Crystal, Symmetry, System, Theory, Remark, Result, experiment
Ti3Mo2Zn, -, "(101)-oriented film, approx. thickness: 9 Å, orientation: {310} (parent cubic basis), substitution: Nb for outermost Ti", GGA-PBEsol, -, average nearest-neighbor distance ⟨dNN⟩ 2.584 angstrom; thickness between the outermost atoms 7.543 angstrom; distance from a substituted site to the nearest host atom in the film 2.480 angstrom, -
YPt5Al2(1 0 0) surface, "I4/mmm, No. 139", film thickness 4.1 Å, GGA-PBEsol, doubtful, electronic DOS in a window of about ±0.2 eV centered on the Fermi energy 0.490 states/eV per atom, -
Hf2BN, "Cmcm, No. 63", -, r²SCAN, -, a 3.336 angstrom; lattice parameter b 18.52 angstrom; c-axis lattice parameter 3.179 angstrom; D_calc 12.91 g/cm^3; average nearest-neighbor distance ⟨dNN⟩ 2.096 angstrom; minimum interatomic distance 1.843 angstrom, -
Ni3Zn3Ga, "R-3m, No. 166", "Hg replacing Ga, 1 out of 4", r²SCAN, -, a 8.044 angstrom; c-axis lattice parameter 4.932 angstrom; average bond length at the dopant site (6 nearest neighbors) 2.583 angstrom; change in average atomic volume 1.859 %, -
In3Ga4P4As3, "R3m, No. 160", "Sn replacing P (next to 4 In), 1 out of 12", r²SCAN, -, a 4.064 angstrom; c-axis lattice parameter 70.54 angstrom; average bond length at the dopant site (4 nearest neighbors) 2.710 angstrom; change in average atomic volume 1.531 %, -
ordered Mg0.5Zn0.5Ag, "Fm-3m, No. 225", "Au replacing Mg, 1 out of 8", PBEsol+SOC, -, electronic DOS in a window of about ±0.4 eV centered on the Fermi energy 0.280 states/eV per atom, -
full-Heusler ZrNi2In(1 1 0) surface, -, film thickness 6.6 Å, vdW-DF-C09, -, electronic DOS in a window of about ±0.2 eV centered on the Fermi energy 0.600 states/eV per atom, -
Ti3Sn, "Pm-3m, No. 221", "Bi replacing Sn, 1 out of 8", r²SCAN, -, a 4.162 angstrom; average bond length at the dopant site (12 nearest neighbors) 2.982 angstrom; change in average atomic volume 0.521 %, -
Co8Al(1 0 0) surface, "I4/mmm, No. 139", film thickness 11.1 Å, r²SCAN, -, net magnetization 1.57 μB/atom, -
Ba2Rh, P-3m1, "(11-20) surface, 4.4 Å film", BEEF-vdW, -, electron work function 2.23 eV, -
Sc3Pt2Ag3, "P31m, No. 157", "neutral Ag-on-Pt antisite defect, 24-atom supercell, referenced to the pure elements", GGA-PBEsol, -, formation energy 1.79 eV, -
1T-titanium disulphide, -, "Cr replacing Ti, 1 out of 9", rVV10, -, substitution energy E_sub 2.34 eV, -
WMoSSe3, P2/m, "sheet, 2 layers", MS1, doubtful, me* 0.52 m_0, -
Hf2Ti3VN6, "Pm, No. 6", "neutral vanadium-on-Ti antisite defect (site 1 of 3), 24-atom simulation cell", r²SCAN, -, average outward movement of the atoms coordinating the defect site 0.008 angstrom; maximum change in position of a host atom 0.044 angstrom, -
Ta2TiSi3C6, "P3m1, No. 156", "neutral Si vacancy (site 1 of 3), 36-atom supercell, referenced to the pure elements", GGA-PBEsol, -, formation energy 6.08 eV, -
ZrTaC(1 1 0) surface, "C2/m, No. 12", film thickness 9.1 Å, GGA-PBEsol, -, electron work function 3.04 eV, -
Ni2GaGe2, Pmmn, -, GGA-PBEsol, -, ΘD (elastic) 333.4 K, -
RhPt5(1 0 0) surface, "Cmmm, No. 65", film thickness 5.8 Å, r²SCAN, -, average nearest-neighbor distance ⟨dNN⟩ 2.708 angstrom; height difference between the highest and lowest nuclei in the film 3.786 angstrom; minimum interatomic distance 2.688 angstrom, -
PbSnS2(0 1 0) surface, "C2/m, No. 12", film thickness 10.3 Å, DFT-LDA, -, electron work function 4.41 eV, "Sn0.5Pb0.5S (alloy, orthorhombic layered (SnS type), Pnma): work function = 4.2 eV (film, (100) face, UPS)"
BaPd2Sb2(1 0 0) surface, "P4/nmm, No. 129", film thickness 4.7 Å, HSE12s, -, electron work function 3.57 eV, -
ordered NaIn0.5Ga0.5Se2(1 0 0) surface, "I-4, No. 82", film thickness 16.8 Å, HSE, -, average nearest-neighbor distance ⟨dNN⟩ 2.536 angstrom; height difference between the highest and lowest nuclei in the film 16.42 angstrom; minimum interatomic distance 2.310 angstrom, -
RhNiCuZn, "F-43m, No. 216", -, MACE-MPA-0 (machine-learned potential), without LO-TO splitting, ω_max(Γ) 214 cm^-1, -
Ba3FeN3, P63/m, "O substituting for N, 1 in 12", BLYP, doubtful: it includes the strain energy of another functional's geometry, substitution energy E_sub -2.35 eV, -
PbCd4Te5(1 0 0) surface, "Imm2, No. 44", film thickness 9.2 Å, HSE, -, average nearest-neighbor distance ⟨dNN⟩ 2.834 angstrom; height difference between the highest and lowest nuclei in the film 7.551 angstrom; minimum interatomic distance 2.784 angstrom, -
V3Cu, "Cmmm, No. 65", -, GGA-PBEsol, without LO-TO splitting, ω_max(Γ) 284 cm^-1, -
ordered Mg0.5Cd0.5Se0.5Te0.5, "R3m, No. 160", "Zn replacing Cd, Zn doping level: 12.5%", HSE, -, computed largest energy gap near the Fermi level 1.851 eV; computed gap between the highest occupied and lowest unoccupied levels 1.851 eV, -
Y3Ru2Al9, "Immm, No. 71", "neutral Al-on-Y antisite defect (17-fold site), 28-atom supercell, referenced to the pure elements", MS1, doubtful: it includes the strain energy of another functional's geometry, formation energy 2.23 eV, -
Na3Sn2F6Cl, "R-3c, No. 167", "Ca replacing Na (site 2 of 2), 1 out of 6", TPSSh, -, computed gap between the highest occupied and lowest unoccupied levels 0.000 eV, -
Sr4Bi2Sb, "I-42d, No. 122", "neutral Sr self-interstitial, 28-atom simulation cell", r²SCAN, -, electronic DOS in a window of about ±0.4 eV centered on the Fermi energy 0.523 states/eV per atom, -
HfCoSi3, Cmmm, "(100) surface, 7.6 Å film", HSE, -, electron work function 4.68 eV, -
full-Heusler Co2FeAl, -, "Sn replacing Al, 1 out of 8", HSE, doubtful, electronic DOS in a window of about ±0.4 eV centered on the Fermi energy 0.354 states/eV per atom; near-EF spin polarization -25.00 %, -
GeSi5, R32, -, HISS, -, computed lowest direct bandgap 1.825 eV, -